tetragonal LaBiO2I2 [#99], two-dimensional (2D) nanosheet, 3L / HSE06@PBE (remark: doubtful) / EA: 5.42 eV
(100)-oriented t-ZrO2 surface, 5.4 Å thick film / HSEsol / EA: 1.68 eV; vs experiment: ZrO2 (phase not stated): electron affinity = 2.4 eV
(10-10)-oriented wurtzite GaN surface, 11.2 Å thick film / RPBE+D3 / EA: 4.02 eV; vs experiment: electron affinity = 4.06 eV ((10-10) face, scanning tunnelling spectroscopy in vacuum)
(010)-oriented orthorhombic GaNbO4 surface [#65], 6.7 Å thick film / DFT (r2SCAN) / EA: 4.18 eV
orthorhombic ordered Sb2S1.5Se1.5 [#26], two-dimensional (2D) nanosheet, 2L / PBE+D3(BJ) (remark: doubtful) / EA: 4.23 eV
rhombohedral InGaSSe [#160], two-dimensional (2D) nanosheet, 2L / PBE+D3(BJ) (remark: doubtful) / EA: 4.69 eV
(110)-oriented chalcopyrite CuInSe2 surface [#122], 4.1 Å thick film / MS2 / EA: 3.88 eV; vs experiment: CuInSe2 (chalcopyrite, I-42d): electron affinity = 4.58 eV (300 K)
corundum (Al2O3), (10-11) facet, 6.0 Å thick film / HSE06@PBE / EA: 2.77 eV; vs experiment: Al2O3 (phase not stated): electron affinity = 1.92 eV
InAl2P3 [I-4m2], (100) surface, 7.9 Å film / HSE06@PBE / EA: 3.97 eV
ordered Sn0.5Ge0.5Se2, two-dimensional (2D) nanosheet / DFT-PBEsol / EA: 5.52 eV
(11-20)-oriented trigonal InGaBAs3 surface [#156], 3.9 Å thick film / DFT (r2SCAN) / EA: 3.75 eV
InGaP2 [Pmn21], (100) surface, 4.0 Å film / DFT-PBE / EA: 3.68 eV